neighborite (NaMgF3) / r2SCANh / B0 79 GPa [observed: bulk modulus 75.6 GPa (single crystal, Brillouin scattering)]